AlBNAs (space group P-6m2), (0001) in-plane biaxial strain of -0.5% by LDA => volume 15.0 Å³/atom
alpha-LFP by HSE (remark: not the ground state) => largest spin moment on one atom 3.711 μB; vs experiment: ordered moment = 4.09 μB (olivine, orthorhombic, for Fe, quoted from earlier work)
double perovskite BYNO, (111) in-plane biaxial strain of +0.5% by GGA-PBE => lattice constant a 8.524 Å, density 5.924 g/cm³, mean distance to the nearest neighbour 2.231 Å, shortest distance from Nb to its first shell of neighbours 2.011 Å, longest distance from Nb to its first shell of neighbours 2.011 Å, strain normal to the (111) plane -0.412 %; vs experiment: unstrained Ba2YNbO6 (Fm-3m): a = 8.432 Å (diffraction); unstrained Ba2YNbO6 (Fm-3m): density = 6.11 g/cm³
Sb2GaP2As (space group P3m1) by PET-MAD-S 1.6 (machine-learned potential) => volume 30.3 Å³/atom
intermetallic GdMo2Os4Fe6 (space group Immm) by PBE+U => volume 14.9 Å³/atom
Pb2GaNbO6 (lead gallium niobium oxide) (space group P4/mmm), (100) in-plane biaxial strain of +0.5% by GGA-PBEsol => volume 12.6 Å³/atom
rock-salt cesium chloride by GGA-PBE => volume 43.4 Å³/atom; vs experiment: volume = 43.24 Å³/atom (diffraction)
rock-salt hafnium nitride, (001) in-plane biaxial strain of -1.2% by PET-OMat-S (machine-learned potential) => energy relative to the unstrained cell 6.350 meV/atom, mean in-plane stress, positive in tension -7.525 GPa